formula; symmetry; experimental value; method; remark; result
ScCl3; R-3; a = 6.384, c = 17.78 Å (BiI3 type); revPBE; it relaxed far from the starting structure; "a-axis length 6.597 Å; cell length c 23.916 Å"
TbInO3; No. 185; a = 6.309, c = 12.307 Å (273 K, diffraction); vdW-DF-cx; -; "a-axis length 6.305 Å; cell length c 12.276 Å"
C15 ZrFe2; Fd-3m; a = 7.05 Å (C15); DFT (PBEsol); -; a-axis length 6.923 Å
NaBa4Sb3O12; No. 229; a = 8.278 Å (298 K, diffraction); revPBE+D3; -; a-axis length 8.339 Å
Rb3Ta2AsS11; No. 9; -; DFT (PBEsol); -; "a-axis length 14.402 Å; unit cell dimension b 12.961 Å; cell length c 9.517 Å; lattice angle β 98.47 °"
Ni3(BO3)2; Pnnm; a = 4.459, b = 5.396, c = 8.297 Å (diffraction, on the paper's own axes); DFT (PBEsol); -; "a-axis length 4.413 Å; unit cell dimension b 5.365 Å; cell length c 8.230 Å"
Cs3As; No. 185; a = 10.783, c = 11.147 Å (single crystal, 293 K, single-crystal X-ray diffraction); r²SCANh; -; "a-axis length 10.848 Å; cell length c 11.244 Å"
1T-PtS2; -; a = 3.543, c = 5.039 Å (Cd(OH)2 type, 293 K, X-ray powder diffraction); r²SCAN+rVV10; -; "a-axis length 3.552 Å; cell length c 5.127 Å"
rhombohedral SbI3; No. 148; a = 7.48 Å (BiI3 type); optB88-vdW; -; "a-axis length 7.479 Å; cell length c 20.706 Å"
orthorhombic ZnSb; No. 61; a = 6.205, b = 7.746, c = 8.103 Å (orthorhombic ZnSb, 300 K, powder XRD, on the paper's own axes); AM05; -; "a-axis length 6.163 Å; unit cell dimension b 7.693 Å; cell length c 8.083 Å"
zincblende InP; -; a = 5.869 Å (cubic); r²SCAN0; -; a-axis length 5.874 Å
full-Heusler Pd2HfGa; -; -; DFT (PBEsol); -; a-axis length 6.338 Å
orthorhombic CrB; -; a = 2.96, b = 7.81, c = 2.94 Å (diffraction, on the paper's own axes); r²SCAN0; -; "a-axis length 3.337 Å; unit cell dimension b 7.972 Å; cell length c 2.951 Å"
elpasolite Cs2AgSbCl6; -; a = 10.664 Å (213 K, diffraction); vdW-DF2; -; a-axis length 11.007 Å
NdFeO3; No. 62; a = 5.584, b = 7.764, c = 5.453 Å (powder XRD, on the paper's own axes); PBE+D3; -; "a-axis length 5.658 Å; unit cell dimension b 7.751 Å; cell length c 5.431 Å"
ErPdSb; F-43m; a = 6.472 Å (single crystal, single-crystal X-ray diffraction); optB86b-vdW; -; a-axis length 6.509 Å
cubic TiH2; -; a = 4.454 Å (CaF2 type); HSEsol; -; a-axis length 4.350 Å
marcasite FeTe2; Pnnm; a = 5.29, b = 6.27, c = 3.86 Å (on the paper's own axes); DFT (PBEsol); -; "a-axis length 5.171 Å; unit cell dimension b 6.161 Å; cell length c 3.835 Å"
ErPdBi; F-43m; a = 6.595 Å (300 K, powder X-ray diffraction); AM05; -; a-axis length 6.584 Å
chalcopyrite LiGaTe2; I-42d; a = 6.338, c = 11.701 Å (chalcopyrite, 300 K, powder XRD); r2SCAN meta-GGA; -; "a-axis length 6.378 Å; cell length c 11.854 Å"
defect chalcopyrite ZnGa2S4; -; a = 5.274, c = 10.44 Å (defect chalcopyrite, 298 K, structure assignment uncertain); optB88-vdW; -; "a-axis length 5.324 Å; cell length c 10.457 Å"
LiI; Fm-3m; a = 6.012 Å (NaCl structure, 298 K); vdW-DF2; -; a-axis length 6.158 Å
akimotoite (MgSiO3); R-3; a = 4.72, c = 13.52 Å (ilmenite); AM05; -; "a-axis length 4.751 Å; cell length c 13.623 Å"
Mo2C; No. 60; a = 4.731 Å (powder XRD, on the paper's own axes); optB88-vdW; -; "a-axis length 4.745 Å; unit cell dimension b 6.073 Å; cell length c 5.232 Å"
Hf3Ge2; No. 127; a = 7.06, c = 3.72 Å (U3Si2 type); revTPSS; -; "a-axis length 7.080 Å; cell length c 3.653 Å"
KInS2; No. 15; -; vdW-DF3-opt2; -; "a-axis length 11.003 Å; unit cell dimension b 11.003 Å; cell length c 14.964 Å; lattice angle β 100.74 °"
otavite (CdCO3); R-3c; a = 4.92, c = 16.296 Å (X-ray powder diffraction); MS2; -; "a-axis length 4.937 Å; cell length c 16.357 Å"
SrBi2O6; No. 162; a = 5.541, c = 5.34 Å (diffraction); r²SCAN+rVV10; -; "a-axis length 5.560 Å; cell length c 5.306 Å"
L12 ScPt3; Pm-3m; a = 3.954 Å (Cu3Au type); DFT (PBE); -; a-axis length 4.005 Å
IrSi3; P63mc; a = 4.35, c = 6.63 Å (hexagonal); revPBE; -; "a-axis length 4.795 Å; cell length c 6.446 Å"
lacunar spinel GaNb4S8; -; a = 9.987 Å (50 K, diffraction); r²SCAN-L; -; a-axis length 10.054 Å
rhombohedral KIO3; No. 160; -; BLYP; -; "a-axis length 6.380 Å; cell length c 8.742 Å"